Calculated properties

rhombohedral CaMg₃O₈ in R3̄, Sr substituting for Mg, 1/12 substitution; PET-OMAD-S+D3(BJ) (machine-learned potential); ΔE_sub: -0.10 eV
monoclinic La₄N₃H₃(100) slab in P2/m, t_film = 12.0 Å; PET-OMAD-S (machine-learned potential); specific surface energy: 0.50 J/m2
orthorhombic tantalum pentoxide (Ta₂O₅) in Cmmm; SevenNet-0 (machine-learned potential); average volume per atom: 14.1 Å3/atom; vs observed: Ta2O5 (Pmmm): volume 12.73 Å³/atom (diffraction)
fluorite-type PtSn2 in Fm-3m, (111) surface, 11.2 Å film; GGA-PBEsol; work function Φ: 4.19 eV
Mg6Cu16Si7-type Hf₆Ni₁₆Ge₇, In substituting for Ge (site 2 of 2), 1/7 substitution; SevenNet-0 (machine-learned potential); ΔE_sub: 0.88 eV
ScGaO3 in R3c, neutral Sc vacancy, 40-atom cell, from the pure elements; GGA-PBE (remark: doubtful: it includes the strain energy of another functional's geometry); defect formation energy: 13.29 eV
monoclinic Ta₃Nb₂C₅ in C2/m, Hf substituting for Ta (site 2 of 2), 16.7% Hf substitution; r²SCAN; electronic density of states near the Fermi level (within about 0.4 eV): 0.315 states/eV per atom
InSbSeTe₂, isolated sheet; BLYP (remark: doubtful); IP: 5.55 eV
cubic calcium fluoride(111) slab, t_film = 12.6 Å; HSE06@PBE; theoretical band-gap energy: 8.77 eV; vs observed: bulk CaF2 (Fm-3m): band gap 12.0 eV (298 K)
γ-gallium selenide; PET-OMAD-S+D3(BJ) (machine-learned potential); formation energy per atom: -0.52 eV per atom; vs observed: GaSe (phase not stated): formation enthalpy -161.2 kJ/mol, or -0.8354 eV/atom
monoclinic TaSnS₄ in P2/m, isolated sheet, 1-layer; PBE+D3(BJ); formation energy per atom: -0.71 eV per atom
rhombohedral Ti₂CN(101̄0) slab in R3̄m, t_film = 4.3 Å; GGA-PBEsol; electronic density of states near the Fermi level (within about 0.2 eV): 0.566 states/eV per atom
rhombohedral HgZnS₂ in R3m, neutral S-site vacancy (next to 3 Hg and 1 Zn), 28-atom simulation cell, with respect to the elemental phases; SevenNet-l3i5 (machine-learned potential); defect formation energy: 0.86 eV
zinc-blende AlP in F-43m, (110) surface, 3.9 Å film; HSE06@PBE; theoretical band-gap energy: 3.05 eV; vs observed: bulk AlP (F-43m): band gap 2.52 eV
alpha-SnO in P4/nmm, sheet, 4 layers; PBE+D3(BJ); electron affinity (EA): 3.93 eV; vs observed: SnO (P4/nmm): electron affinity 3.8 eV (printed film about 4 nm thick, UPS)
B4 magnesium selenide(112̄0) slab, t_film = 8.4 Å; optB88-vdW; electron affinity (EA): 3.47 eV
CuAu-I ordered InGaAs₂, Zn substituting for In, 1/8 substitution; GGA-PBEsol; lattice parameter a: 4.125 angstrom; unit-cell parameter c: 5.882 angstrom; mean dopant–neighbour distance over the 4 closest atoms: 2.439 angstrom; change in cell volume per atom: -1.798 %
monoclinic cadmium pyrovanadate (Cd₂V₂O₇) in C2/m, (110) facet, t_film = 5.5 Å; GGA-PBE; ⟨d_NN⟩: 1.810 angstrom; film thickness (nucleus to nucleus): 4.398 angstrom; closest atom–atom distance: 1.704 angstrom
NiO2 in I4/m; GGA-PBEsol; theoretical direct band gap: 0.596 eV
zinc blende gallium arsenide(110) slab, t_film = 10.2 Å; LDA; IP: 4.98 eV; vs observed: ionisation energy 5.47 eV ((110) face, 300 K, photoelectric threshold)
orthorhombic Th₂SiGe in Pmc2₁; PET-MAD-S 1.6 (machine-learned potential); lowest ω_opt(Γ) (< 0 if imaginary): 73.18 cm^-1
Ta3Nb4VC6N2 in Cm; MACE-MPA-0 (machine-learned potential); speed of sound (shear waves, polycrystal): 2.932 km s⁻¹; elastic Debye temperature θ_D: 438.4 K
orthorhombic W₂MoVS₈ in Pmm2, Re substituting for W (site 1 of 2), 1/4 substitution; PBE+D3(BJ); lattice parameter a: 3.137 angstrom; unit cell dimension b: 11.73 angstrom; unit-cell parameter c: 5.439 angstrom; mean dopant–neighbour distance over the 6 closest atoms: 2.395 angstrom; change in cell volume per atom: -2.049 %
monoclinic Li₂Ga₂SO₃ in Pc; HSE06@PBE; theoretical band-gap energy: 4.38 eV